Calculated properties

At the DFT-LDA level, Cs2LiGaH4F2 (C2/m, #12) shows an electron effective mass m* of 0.54 m0.
At the DFT-LDA level, GeSiCSn (Cm, #8) (+3% equibiaxial strain in (001), other strain components zero) shows a density of states within about 0.2 eV of the Fermi energy of 0.048 states/eV per atom, a strain-induced change in total energy of 22.12 meV per atom and a half-trace of the in-plane stress tensor (compression negative) of 6.288 GPa.
According to GGA-PBE, LiHF2 (P4/mmm, #123) has a volume of 12.1 Å³/atom.
According to vdW-DF-C09, Heusler TaCo2Sn (remark: doubtful: the smearing may have much effect on the result) has a density of states within about 0.2 eV of the Fermi energy of 1.148 states/eV per atom, a Fermi-surface average of v_F of 1.695 10⁵ m/s, a spin polarization ratio near the Fermi energy of -59.29 % and a largest local magnetic moment (spin contribution) of 0.626 μ_B.
According to GGA-PBEsol, intermetallic MnFeNi2 (Pmmm, #47) (under biaxial strain of -1.2% in the (001) plane) has a magnetic moment per atom of 0.00 μB per atom.
According to PET-OMat-S (machine-learned potential), Ni3Cu3Sn2 (Pm) has a wavenumber of the lowest-lying optical phonon at the Brillouin zone centre (negative if imaginary) of 86.29 1/cm.
According to MACE-MPA-0 (machine-learned potential), titanium zirconium molybdenum germanide (Ti2ZrMoGe4) (C2/m, #12) has a B_0 of 116 GPa.
According to GGA-PBEsol, an isolated sheet of W2Se3Te (remark: doubtful) has an ionization energy of 5.23 eV.
According to PBE+D3, MgHgS2 (R3m) (-1.6% uniaxial strain along [11-20]) has a wavenumber of the lowest-lying optical phonon at the Brillouin zone centre (negative if imaginary) of 47.46 1/cm.
According to GGA-PBEsol, Cr4GaSiC2 (P-6m2, #187) has an E_f of -0.23 eV/atom.
At the GGA-PBEsol level, CsGeI3 (P4/mbm) shows an E_f of -1.02 eV/atom.
At the DFT-LDA level, niobium titanium vanadium oxide (Nb2TiVO8) (Cm, #8) (-0.75% [001] uniaxial strain) shows a longest Ti bond length in the first coordination shell of 2.273 Å and an average Poisson strain of 0.249 %.
According to GGA-PBE, Pb3CGe2 (I-4m2) has a density of states within about 0.2 eV of the Fermi energy of 0.332 states/eV per atom.
According to CHGNet 0.3.0 (machine-learned potential), BaPd2P2 (P4/mmm) (at 0.5 GPa) has a wavenumber of the lowest-lying optical phonon at the Brillouin zone centre (negative if imaginary) of -86.35 1/cm.
According to rev-vdW-DF2, chromium bromide (CrBr3) (R-3, #148) (-0.5% [1-100] uniaxial strain) has a largest local magnetic moment (spin contribution) of 2.903 μ_B, a strain-induced change in total energy of 0.132 meV per atom and a uniaxial stress (tension positive) of -0.274 GPa. When CrBr3 (R-3) is measured, the ordered moment is 2.74 μB (for Cr, extrapolated to 0 K, by neutron diffraction, on a powder).
At the GW (G₀W₀@PBE) level, gallium aluminum nitride (GaAlN2) (P3m1, #156) (lattice fixed to that of InAlN2) shows a theoretical E_g of 2.26 eV.
According to GGA-PBEsol, Cs4HfSnCl12 (R-3m) (-3% biaxial strain in the (10-10) plane) has a volume of 29.6 Å³/atom.
According to GGA-PBEsol, tin scandium tantalum oxide (Sn2ScTaO6) (P4/mmm, #123) has a theoretical E_g of 1.52 eV.
According to GGA-PBEsol, scandium yttrium nitride (Sc5YN6) (C2/m, #12) has an E_f of -2.00 eV/atom.
At the GGA-PBEsol level, TaSbSe5 (I4mm, #107) shows a volume of 44.7 Å³/atom.
According to GGA-PBEsol, InAlO3 (R3m) (-3% biaxial strain in the (11-20) plane) (remark: doubtful) has a harmonic mean of the directional hole effective masses of 1.555 m0.
At the GGA-PBE level, Gd2CoGa4Al4 (P4/mmm) (+1.2% shear strain between [110] and [001]) shows a theoretical E_g of 0.00 eV.
According to GGA-PBEsol, HfTa4C5 (C2/m) (-2.4% uniaxial strain along [010]) has a longest Hf bond length in the first coordination shell of 2.262 Å and an average Poisson strain of 0.588 %.
According to r²SCAN, hafnium ruthenium iridium oxide (HfRu2IrO8) (Pmmm, #47) (under biaxial strain of +4.5% in the (100) plane) has a density of states within about 0.4 eV of the Fermi energy of 0.632 states/eV per atom.